Simulation summary

We ran r²SCAN+U on SrNiRuO6 in P312 and found that its energy of formation is -1.48 eV/atom.

When TaSCl3 in P-1 is calculated with r²SCAN+rVV10, the net moment is 0.00 μB/atom.

We ran r²SCAN on orthorhombic Hf₈Pt₃B₆ in No. 65 and found that its net moment is 0.00 μB/atom.

We ran r²SCAN on tetragonal Li₂BeSnS₄ in No. 82 and found that its volume is 19.8 Å³/atom.

We ran r²SCAN+U on rutile nickel(II) fluoride in No. 136 and found that its bulk modulus is 124 GPa. In the lab, it shows a bulk modulus of 119 GPa.

When CsLaFe2O5 in P21/c is calculated with r²SCAN+U, the energy of formation is -2.27 eV/atom.

When tetragonal LiVN₂ in No. 122 is calculated with r²SCAN, the density is 3.17 g/cm³, the energy above competing phases is 20 meV/atom and the cohesive energy is 4.95 eV/atom.

We ran r²SCAN+U on monoclinic LiFe₂F₆ in No. 5 and found that its largest atomic moment is 4.08 μB, its magnetisation is 0.80 T and its lead of parallel spins over the best other order is -12 meV per magnetic atom.

When C2P8S8 in P-1 is calculated with r²SCAN+D4, the density is 2.16 g/cm³ and the energy above competing phases is 128 meV/atom.

When NaInI4 in I-4 is calculated with GGA-PBE, the volume is 54.4 Å³/atom. Measurements on NaInI4 (P21/c) find a volume of 42.34 Å³/atom (diffraction).

When tetragonal Cs₂PdBr₆ (cesium hexabromopalladate(IV)) in No. 139 is calculated with optB86b-vdW, the net moment is 0.00 μB/atom.

When monoclinic NaCrPO₄ in No. 15 is calculated with r²SCAN+U+rVV10, the net moment is 0.00 μB/atom.